Calculated properties

Compound & Symmetry & System & Theory & Result & measured \\
\hline
(111) Cu3Au-type AuAg$_3$ surface & - & 9.4 Å film & GGA-PBE & work function 4.61 eV & - \\
MoTiS$_2$Se$_2$ & No. 156 & neutral missing Mo atom (next to 3 S and 3 Se), 36-atom cell & LDA & density of states within about 0.4 eV of the Fermi level 0.487 states/eV per atom & - \\
InAlPAs & R3m & neutral As vacancy (next to 3 Al and 1 In), 32-atom cell, from the pure elements & GGA-PBE & formation energy 3.51 eV & - \\
ZrTiCN & No. 123 & - & r²SCAN & volume 11.4 Å³/atom & - \\
BaZrO3 & I4/mcm & neutral Zr vacancy, 30-atom cell & GGA-PBE & net spin moment of the cell 4 μB; largest spin moment on one atom 0.459 μB & - \\
TaCu$_3$Se$_3$S & No. 160 & - & GGA-PBE & energy of mixing from Cu3TaS4 and Cu3TaSe4 in the P-43m structure -2.274 meV/atom & - \\
manganese diboride (MnB$_2$) & No. 191 & neutral interstitial H atom, 24-atom cell, B-rich & GGA-PBEsol & formation energy 1.99 eV & - \\
(10$\bar{1}$0) SiAl$_2$ surface & No. 164 & 7.4 Å film & GGA-PBE & density of states within about 0.2 eV of the Fermi level 0.381 states/eV per atom & - \\
yttrium monochloride (YCl) & No. 166 & sheet, 2 layers & LDA & work function 5.05 eV & - \\
MnZn4Se5 & R3m & Br substituting for Se (site 1 of 5), 20% Br & r²SCAN & computed widest gap near the Fermi level 1.143 eV; computed gap between filled and empty levels 0.000 eV & - \\
rutile-type iridium dioxide & - & F incorporated on the O sublattice, 1 in 16 & GGA-PBEsol & density of states within about 0.4 eV of the Fermi level 0.472 states/eV per atom & - \\
MoSSe & No. 156 & - & HSE06@PBE & computed widest gap near the Fermi level 1.019 eV; computed gap between filled and empty levels 1.019 eV & MoSSe (P3m1): optical gap = 1.78 eV (film, 1 layer, 0 K, photoluminescence of the neutral exciton) \\